{"compound": "WSnCu6Se8", "space_group": "F-43m", "method": "BEEF-vdW", "calculated largest gap near EF [eV]": 0.220, "calculated energy gap between occupied and unoccupied states [eV]": 0.220}
{"compound": "Al5PAs2Sb2", "space_group": "R3m", "system": "neutral Al-site vacancy (V_Al) (site 4 of 5), 70 atoms/cell", "method": "r2SCAN meta-GGA", "calculated largest gap near EF [eV]": 1.006, "calculated energy gap between occupied and unoccupied states [eV]": 0.000}
{"compound": "InCs2Cl5", "space_group": "P4/mmm", "method": "AM05", "calculated largest gap near EF [eV]": 2.951, "calculated energy gap between occupied and unoccupied states [eV]": 2.951}
{"compound": "eulytite (Bi4Si3O12)", "system": "Se on the Si site (Se_Si), substituted fraction x = 1/6", "method": "PBE0", "calculated largest gap near EF [eV]": 4.701, "calculated energy gap between occupied and unoccupied states [eV]": 4.701, "experiment": "undoped Bi4Si3O12 (I-43d): optical gap 4.35 eV (single crystal, transmission cut-off wavelength)"}
{"compound": "AuLa3S6", "space_group": "P-1", "system": "Y on the La site (Y_La) (7-fold site), substituted fraction x = 1/9", "method": "r2SCAN0", "calculated largest gap near EF [eV]": 2.504, "calculated energy gap between occupied and unoccupied states [eV]": 2.504}
{"compound": "chalcopyrite CuInS2", "space_group": "I-42d", "system": "Mo substituting for Cu, 12.5% Mo", "method": "HSE06 hybrid DFT", "calculated largest gap near EF [eV]": 0.228, "calculated energy gap between occupied and unoccupied states [eV]": 0.000, "experiment": "undoped CuInS2 (I-42d): band gap 1.5 eV (optical absorption and thermoreflectance)"}
{"compound": "K2BaMnV2O8", "space_group": "P-3m1", "system": "neutral Ba-on-K antisite, 28-atom cell", "method": "HISS", "remark": "doubtful", "calculated largest gap near EF [eV]": 2.921}
{"compound": "Al2Ga2AsSb3", "space_group": "P1", "system": "neutral Ga on the Al site (Ga_Al) (next to 1 As and 3 Sb), 32 atoms/cell", "method": "HSE06 hybrid DFT", "calculated largest gap near EF [eV]": 1.002, "calculated energy gap between occupied and unoccupied states [eV]": 1.002}
{"compound": "Ga3Al2B3P8", "space_group": "P222", "system": "Ge substituting for Ga (site 2 of 2), 1 in 6", "method": "HSE03", "calculated largest gap near EF [eV]": 1.168, "calculated energy gap between occupied and unoccupied states [eV]": 0.000}
{"compound": "Al7InP5As3", "space_group": "Cm", "system": "neutral As-site vacancy (V_As) (site 2 of 3), 32 atoms/cell", "method": "HSE06 hybrid DFT", "calculated largest gap near EF [eV]": 0.847, "calculated energy gap between occupied and unoccupied states [eV]": 0.000}
{"compound": "Na2GeSe3", "space_group": "P2_1/c", "method": "HSE06 hybrid DFT", "calculated largest gap near EF [eV]": 2.669, "calculated energy gap between occupied and unoccupied states [eV]": 2.669, "experiment": "band gap 2.6 eV (absorption edge in optical transmission)"}
{"compound": "LaZnSbO", "space_group": "R-3m", "system": "neutral O vacancy, 32-atom cell", "method": "r2SCAN meta-GGA", "calculated largest gap near EF [eV]": 0.319, "calculated energy gap between occupied and unoccupied states [eV]": 0.319}
{"compound": "In2Al3P5", "space_group": "C2", "system": "Ge substituting for In, 1 in 6", "method": "DD-r2SCANH", "calculated largest gap near EF [eV]": 1.737, "calculated energy gap between occupied and unoccupied states [eV]": 0.598, "total magnetic moment per cell [μB]": 1, "highest spin magnetic moment among all atomic sites [μB]": 0.142}
{"compound": "SnK2Se3", "space_group": "P-1", "system": "neutral Se on the Sn site (Se_Sn), 36 atoms/cell", "method": "HSE06 hybrid DFT", "calculated largest gap near EF [eV]": 2.214, "calculated energy gap between occupied and unoccupied states [eV]": 2.214}
{"compound": "ordered BaSe0.5Te0.5", "space_group": "R-3m", "system": "Bi on the Te site (Bi_Te), substituted fraction x = 1/7", "method": "r2SCAN+D3(BJ)-ATM", "calculated largest gap near EF [eV]": 1.189, "calculated energy gap between occupied and unoccupied states [eV]": 0.000}
{"compound": "Zn4Be2SSe5", "space_group": "P3m1", "method": "RS-DDH", "calculated largest gap near EF [eV]": 3.013, "calculated energy gap between occupied and unoccupied states [eV]": 3.013}
{"compound": "VTiO3", "space_group": "R-3", "system": "Zr on the Ti site (Zr_Ti), substituted fraction x = 1/8", "method": "LC-ωPBE", "calculated largest gap near EF [eV]": 7.502, "calculated energy gap between occupied and unoccupied states [eV]": 7.502, "total magnetic moment per cell [μB]": 0.000, "highest spin magnetic moment among all atomic sites [μB]": 2.363}
{"compound": "Bi2TlCl7", "space_group": "P-1", "system": "neutral Cl-site vacancy (V_Cl) (site 2 of 7), 40 atoms/cell", "method": "DD-r2SCANH", "remark": "doubtful", "calculated largest gap near EF [eV]": 2.689}
{"compound": "Cd6STe5", "space_group": "P3m1", "method": "HSE06 hybrid DFT", "calculated largest gap near EF [eV]": 1.199, "calculated energy gap between occupied and unoccupied states [eV]": 1.199}
{"compound": "SnHf2S3Se3", "space_group": "P3m1", "system": "Al on the Sn site (Al_Sn), substituted fraction x = 1/4", "method": "r2SCAN+D3(BJ)", "remark": "doubtful: the moment doesn't fit the electron count, so bands are partly filled on this k-mesh", "calculated largest gap near EF [eV]": 0.551, "calculated energy gap between occupied and unoccupied states [eV]": 0.000}
{"compound": "AuFrSe", "space_group": "Cmcm", "system": "neutral Au interstitial (Au_i), 24 atoms/cell", "method": "TASK", "remark": "doubtful", "calculated largest gap near EF [eV]": 1.431}
{"compound": "Cr2Ta2O11", "space_group": "R-3m", "system": "S on the O site (S_O) (site 3 of 3), substituted fraction x = 1/22", "method": "DSH", "calculated largest gap near EF [eV]": 2.758, "calculated energy gap between occupied and unoccupied states [eV]": 2.758}
{"compound": "CuScSe2", "space_group": "P2/m", "system": "I on the Se site (I_Se) (next to 2 Cu and 3 Sc), substituted fraction x = 1/16", "method": "DFT-LDA", "calculated largest gap near EF [eV]": 0.294, "calculated energy gap between occupied and unoccupied states [eV]": 0.000}
{"compound": "Al3InP3Sb", "space_group": "R3m", "system": "Mg on the Al site (Mg_Al) (next to 4 P), substituted fraction x = 1/12", "method": "HSE06 hybrid DFT", "remark": "doubtful", "calculated largest gap near EF [eV]": 1.113, "total magnetic moment per cell [μB]": 0.000, "highest spin magnetic moment among all atomic sites [μB]": 0.000}